First-principles data

## chalcopyrite AgInTe2
HSE06 results
calculated band-gap energy: 0.95 eV
expt.: band gap = 0.95 eV (chalcopyrite)

## KLiO [Cmce]
r2SCAN+rVV10 results
cell volume per atom: 14.2 A^3/atom

## Zr2CuP2 [P6_3/mmc], wavelength: 633, thickness: 10
PBEsol, for the best-conducting or the mean polarisation results
remark: above a zero of ε1 at 1.66 eV that is too damped to count
lowest plasmon energy ħω_p (highest-conductivity or averaged polarization): 18.78 eV

## La3NpO8 [C2/c]
r²SCAN results
density ρ: 7.28 g cm⁻³
E_compound − E_competing phases: 20 meV atom⁻¹
cohesive energy: 6.66 eV atom⁻¹

## chalcopyrite CuFeS2
r2SCAN, averaged at 300 K results
average hole effective mass: 1.05 mₑ

## Mg6V4As2O21 [C2]
r²SCAN results
density ρ: 3.51 g cm⁻³
E_compound − E_competing phases: 9 meV atom⁻¹
cohesive energy: 5.39 eV atom⁻¹

## Tl2TeCl6 [Fm-3m]
the Bethe-Salpeter equation (on r2SCAN's bands) results
Bethe-Salpeter binding energy Eb of the first singlet exciton: 0.426 eV
first bright exciton energy above S1: 0.000 meV
first bright exciton's total oscillator strength: 1.66 per nm³
singlet–triplet energy gap ΔEST: 901.5 meV

## HgCdAsBr [Pmma]
r2SCAN+D4, averaged at 300 K results
average hole effective mass: 0.52 mₑ

## CaCd(SeCN)4 [P-1], gap: HSE06, wavelength: 589, thickness: 500
an independent-particle absorption spectrum (r2SCAN, shifted to HSE06's gap) results
remark: on HSE06's gap
absorption coefficient at 589 nm: 0.00 per μm
photovoltaic efficiency limit for an absorber thickness of 500 nm: 0.0 %
n(589 nm): 2.00
birefringence at 589 nm: 0.600
constringence: 19.2

## Tc3O8F5 [P-1]
r2SCAN+rVV10 with independent particles and HSE06's gap, at 589 nm results
birefringence at 589 nm (if below the direct band gap): 0.356
n at 589 nm (for ħω < direct Eg): 2.35

## ScCu2Al [Fm-3m]
r2SCAN with the coupling to phonons results
linear specific heat coefficient at the r2SCAN level: 4.46 mJ/(mol K²)

## CsAsO2 [Pbcm]
r²SCAN results
density ρ: 4.38 g cm⁻³
E_compound − E_competing phases: -6 meV atom⁻¹
cohesive energy: 3.93 eV atom⁻¹

## Pt2NiSi [I4/mcm]
r²SCAN results
formation enthalpy: -0.46 eV atom⁻¹

## IrAs3 [Im-3]
r²SCAN results
density ρ: 8.97 g cm⁻³
E_compound − E_competing phases: -79 meV atom⁻¹
cohesive energy: 4.43 eV atom⁻¹
expt.: density = 9.12 g/cm³ (skutterudite, 298 K, X-ray density)

## Ta2Re [P-3m1]
r²SCAN results
cell volume per atom: 16.7 A^3/atom

## Cs2CeF6 [P-3m1]
r²SCAN results
total (electronic + ionic) dielectric constant: 8.5

## LiNi2VO4 [Cmmm]
r2SCAN+U results
net magnetic moment μ: 0.25 μB per atom

## Ag2WS4 [I-4]
r²SCAN results
formation enthalpy: -0.38 eV atom⁻¹

## V5NiGe2 [I4/mcm]
r²SCAN results
cell volume per atom: 13.4 A^3/atom

## TiVSiC [P-3m1]
r²SCAN results
formation enthalpy: -0.72 eV atom⁻¹

## LiBaCl3 [Imma]
r²SCAN results
density ρ: 3.49 g cm⁻³
cohesive energy: 4.07 eV atom⁻¹

## Ti3CrNiH5 [Imm2]
r²SCAN results
largest site-resolved magnetic moment: 2.40 Bohr magnetons
μ0M: 0.00 T
absolute spin polarisation at the Fermi level: 0.0 %
energy of the lowest non-ferromagnetic order relative to the ferromagnetic state: -50 meV per magnetic atom

## RbAg3Se2 [C2/m]
HSE06 results
calculated lowest direct bandgap: 0.87 eV

## Cs2PdCl6 [Fm-3m]
r2SCAN+rVV10 results
calculated band-gap energy: 1.51 eV

## La2Cd14Zn3 [R-3m]
r²SCAN results
formation enthalpy: -0.23 eV atom⁻¹

## MoTc2B4C [P3m1]
LDA results
1/α at 30.4 nm (TDDFT): 15.5 nm
1/α at 58.4 nm (TDDFT): 5.4 nm
TDDFT reflectance at 30.4 nm: 0.91 %
TDDFT reflectance at 58.4 nm: 39.7 %

## LiSr2PdH5 [Pmmm]
r²SCAN results
calculated band-gap energy: 0.00 eV

## CsSnF3 [Pm-3m]
r2SCAN+rVV10 results
cell volume per atom: 20.8 A^3/atom
expt.: CsSnF3 (P21/c): volume = 22.72 Å³/atom (296 K, diffraction)

## ScO(CO2)(OH) [C2/m]
r²SCAN results
density ρ: 2.25 g cm⁻³
cohesive energy: 5.75 eV atom⁻¹

## SbF3 [Aea2]
r²SCAN results
formation enthalpy: -2.48 eV atom⁻¹
expt.: SbF3 (Ama2): formation enthalpy = -217.2 kcal/mol (298 K)

## Pb2TeI2 [R-3m]
vdW-DF3-opt2 results
sliding barrier ΔE_slide: 1.59 meV/Å^2
sliding barrier ΔE_slide (larger value if there are two inequivalent gaps): 1.59 meV/Å^2

## AlO(OH) [Cmc21]
HSE06 results
calculated lowest direct bandgap: 7.35 eV